HgPdC2N2 (space group Imm2) was studied in r²SCAN+rVV10, where its average volume per atom equals 16.8 Å³ per atom.
Within r²SCAN+U, TiGdNaGeO6 (space group Pc) is found to have an average volume per atom of 10.7 Å³ per atom.
CoLaAsH (space group P4/nmm) was studied in r2SCAN, where its ρ equals 7.05 g/cm^3.
Cu3Ca2Li2As3 (space group P6_3/mmc) was studied in r²SCAN+rVV10, where its E_form equals -0.81 eV per atom.
K2CrS2 (space group Ibam) was studied in PBE, where its ρ equals 2.41 g/cm^3, its E_hull (compound itself excluded from the hull) equals 72 meV atom⁻¹ and its cohesion energy equals 3.28 eV per atom.
LiAlSi2O6 (space group I-4) was studied in r²SCAN+D4, where its E_form equals -3.02 eV per atom. When LiAlSi2O6 (spodumene, C2/c) is measured, the formation enthalpy is -3045 kJ/mol (298 K).
RbCsSe (space group Pnma) was studied in PBE, where its calculated E_gap equals 1.76 eV.
BeSiO3 (space group Ibam) was studied in G0W0@r²SCAN, before the exciton, where its calculated fundamental gap from G0W0 without electron–hole interaction equals 9.29 eV.
VSbO5 (space group Cc) was studied in r²SCAN+U, where its ρ equals 5.51 g/cm^3 and its E_hull (compound itself excluded from the hull) equals 37 meV atom⁻¹.
Within r²SCAN+rVV10, FeAl2O4 (iron aluminate) (space group I4_1/amd) is found to have an average volume per atom of 9.6 Å³ per atom. Experiment gives FeAl2O4 (Fd-3m) a volume of 9.69 Å³/atom (diffraction).
Within HSEsol, Cu3PS4 (copper thiophosphate) (space group I-42m) is found to have a magnetic moment per atom of 0.00 μ_B/atom.
Within r2SCAN, EuTlS2 (space group R-3m) is found to have a bulk modulus B_0 of 42 GPa.
Within HSE06, Sn3Zn3As2P4 (space group Cm) is found to have a calculated E_gap of 0.28 eV.
AlCmO3 (space group Pnma) was studied in r2SCAN, where its average volume per atom equals 10.6 Å³ per atom.
Within r2SCAN, MnZr3Sb5 (space group P6_3/mcm) is found to have a ρ of 7.60 g/cm^3, an E_hull (compound itself excluded from the hull) of 210 meV atom⁻¹, a cohesion energy of 4.09 eV per atom and a Fermi-level density of states of 0.63 per eV per atom.
Within r²SCAN+rVV10, SbTeCl (space group P6_3mc) is found to have an E_form of -0.56 eV per atom.